An ultrathin sheet of SSeSn (ε_biax = +2.4% in plane) was studied in PET-MAD-S 1.6+D3(BJ) (machine-learned potential), where its wavenumber of the lowest-lying optical phonon at the Brillouin zone centre (negative if imaginary) equals 130.8 cm-1.

Sn2GeSiO8 (space group Cmm2) was studied in SevenNet-0 (machine-learned potential), where its wavenumber of the lowest-lying optical phonon at the Brillouin zone centre (negative if imaginary) equals 137.8 cm-1.

Within DFT (PBE), open-framework silicon (Si24) (space group Cmcm) (-0.75% equibiaxial strain in (001)) is found to have a wavenumber of the lowest-lying optical phonon at the Brillouin zone centre (negative if imaginary) of 57.18 cm-1.

Within SevenNet-0+D3(BJ) (machine-learned potential), rhombohedral arsenic(III) iodide (AsI3) (space group R-3) is found to have a wavenumber of the lowest-lying optical phonon at the Brillouin zone centre (negative if imaginary) of 33.92 cm-1.

Within DFT (PBEsol), hexagonal lanthanum oxysulfide (+2.4% (11-20) biaxial strain, out-of-plane dimension fixed) is found to have a wavenumber of the lowest-lying optical phonon at the Brillouin zone centre (negative if imaginary) of 96.04 cm-1, an average high-frequency dielectric constant of 5.310 and an orientationally averaged refractive index in the long-wavelength limit of 2.304. In the lab, unstrained La2O2S (P-3m1) shows an electronic permittivity of 4.67. In the lab, unstrained La2O2S (hexagonal, P-3m1) shows a refractive index of 2.2 (single crystal).

orthorhombic Al4AsP3 (space group Amm2) (keeping the Al4P3Sb lattice) was studied in PET-OMAD-S (machine-learned potential), where its wavenumber of the lowest-lying optical phonon at the Brillouin zone centre (negative if imaginary) equals 84.97 cm-1.

monoclinic AgW3 (space group P2/m) was studied in PET-MAD-S 1.6 (machine-learned potential), where its wavenumber of the lowest-lying optical phonon at the Brillouin zone centre (negative if imaginary) equals 73.81 cm-1.

Ta3VS10 (space group P-4) was studied in PET-MAD-S 1.6 (machine-learned potential), where its wavenumber of the lowest-lying optical phonon at the Brillouin zone centre (negative if imaginary) equals 53.17 cm-1.

GeSi3 (space group R3m) (at 0.5 GPa) was studied in Tersoff (force field), where its wavenumber of the lowest-lying optical phonon at the Brillouin zone centre (negative if imaginary) equals 144.2 cm-1.

Within DFT (PBE), In6P5As (space group C222) (-0.8% biaxial strain in the (001) plane) is found to have a wavenumber of the lowest-lying optical phonon at the Brillouin zone centre (negative if imaginary) of 56.72 cm-1.

Within PET-OMat-S (machine-learned potential), orthorhombic CN2NbZr2 (space group Immm) is found to have a wavenumber of the lowest-lying optical phonon at the Brillouin zone centre (negative if imaginary) of 157.3 cm-1.

Within MACE-MPA-0+D3(BJ) (machine-learned potential), Hf3Si3N8 (space group Pm) is found to have a wavenumber of the lowest-lying optical phonon at the Brillouin zone centre (negative if imaginary) of 53.99 cm-1.

Within MACE-MPA-0 (machine-learned potential), stannite Cu2HgSiTe4 (space group I-42m) (-3.6% biaxial strain in the (001) plane) is found to have a wavenumber of the lowest-lying optical phonon at the Brillouin zone centre (negative if imaginary) of 38.66 cm-1.

Within DFT (PBEsol), rock-salt NaCl (space group Fm-3m) (+2% uniaxial strain along [001]) is found to have a wavenumber of the lowest-lying optical phonon at the Brillouin zone centre (negative if imaginary) of 142.2 cm-1.

cuprite dicopper oxide was studied in rigid-ion Morse (force field), where its wavenumber of the lowest-lying optical phonon at the Brillouin zone centre (negative if imaginary) equals -32.33 cm-1.

Within DFT (PBE), B3 aluminum arsenide (-3% equibiaxial strain in (001)) is found to have a wavenumber of the lowest-lying optical phonon at the Brillouin zone centre (negative if imaginary) of 355.8 cm-1, an average high-frequency dielectric constant of 9.420 and an orientationally averaged refractive index in the long-wavelength limit of 3.069. In the lab, unstrained AlAs (F-43m) shows an electronic permittivity of 8.16 (300 K). In the lab, unstrained AlAs (zincblende, F-43m) shows a refractive index of 3.2 (298 K).

Within PBE+rVV10L, CdI2-type hafnium diselenide is found to have a wavenumber of the lowest-lying optical phonon at the Brillouin zone centre (negative if imaginary) of 92.48 cm-1.

orthorhombic GeO4Sn (space group Pmn21) was studied in DFT (PBE), where its wavenumber of the lowest-lying optical phonon at the Brillouin zone centre (negative if imaginary) equals 114.0 cm-1.

Within PET-OMat-S (machine-learned potential), L12 Au3Ni (space group Pm-3m) is found to have a wavenumber of the lowest-lying optical phonon at the Brillouin zone centre (negative if imaginary) of 77.97 cm-1.

trigonal CdMg2O4Zn (space group P3m1) (-1% equibiaxial strain in (11-20)) was studied in DFT (PBEsol), where its wavenumber of the lowest-lying optical phonon at the Brillouin zone centre (negative if imaginary) equals 52.87 cm-1.

Al2NP (space group R3m) (+1.6% uniaxial strain along [1-100]) was studied in PET-OMat-S (machine-learned potential), where its wavenumber of the lowest-lying optical phonon at the Brillouin zone centre (negative if imaginary) equals 149.8 cm-1.

Within DFT (PBEsol), orthorhombic As2TiW (space group Imm2) is found to have a wavenumber of the lowest-lying optical phonon at the Brillouin zone centre (negative if imaginary) of 139.7 cm-1.

Within DFT (PBEsol), orthorhombic zinc silicon nitride (space group Pna21) (ε_[100] = -1.5%, uniaxial) is found to have a wavenumber of the lowest-lying optical phonon at the Brillouin zone centre (negative if imaginary) of 141.8 cm-1, an average high-frequency dielectric constant of 5.158 and an orientationally averaged refractive index in the long-wavelength limit of 2.271. In experiments on ZnSiN2 (Pna21), the refractive index is 2.205 (film, at 676.4 nm, along c, TE max guided mode, assumed to be n_z).

CaZnO2 (space group C2/m) was studied in DFT (PBEsol), where its wavenumber of the lowest-lying optical phonon at the Brillouin zone centre (negative if imaginary) equals -93.37 cm-1, its average high-frequency dielectric constant equals 4.507 and its orientationally averaged refractive index in the long-wavelength limit equals 2.123.

Within MACE-MPA-0 (machine-learned potential), monoclinic GeO7Sc2Si (space group Cm) is found to have a wavenumber of the lowest-lying optical phonon at the Brillouin zone centre (negative if imaginary) of 91.69 cm-1.

α-quartz silicon dioxide was studied in PBEsol+D3(BJ)-ATM, where its wavenumber of the lowest-lying optical phonon at the Brillouin zone centre (negative if imaginary) equals 127.9 cm-1, its average high-frequency dielectric constant equals 2.547, its orientationally averaged refractive index in the long-wavelength limit equals 1.596 and its ne − no equals 0.011. As measured, it has an electronic permittivity of 2.4 (α-quartz), a refractive index of 1.54 (quartz, natural) and a size of the birefringence of 0.009 (quartz, approximate value).

B2 cobalt aluminide (space group Pm-3m) (ε_[111] = +2%, uniaxial) was studied in DFT (PBE), where its wavenumber of the lowest-lying optical phonon at the Brillouin zone centre (negative if imaginary) equals 298.6 cm-1.

Within MACE-MPA-0 (machine-learned potential), orthorhombic CoFe3Ni4Pd4 (space group Pmm2) is found to have a wavenumber of the lowest-lying optical phonon at the Brillouin zone centre (negative if imaginary) of 85.24 cm-1.

trigonal CoPb2Se2Te (space group P3m1) was studied in MACE-MPA-0 (machine-learned potential), where its wavenumber of the lowest-lying optical phonon at the Brillouin zone centre (negative if imaginary) equals 29.97 cm-1.

Within DFT (PBE), cubic CoNbPb (space group F-43m) is found to have a wavenumber of the lowest-lying optical phonon at the Brillouin zone centre (negative if imaginary) of 173.4 cm-1.

Within SevenNet-0 (machine-learned potential), InAlB2N4 (space group P3m1) is found to have a wavenumber of the lowest-lying optical phonon at the Brillouin zone centre (negative if imaginary) of 87.20 cm-1.

orthorhombic KLaO6Ti2 (space group Amm2) was studied in SevenNet-l3i5 (machine-learned potential), where its wavenumber of the lowest-lying optical phonon at the Brillouin zone centre (negative if imaginary) equals 59.70 cm-1.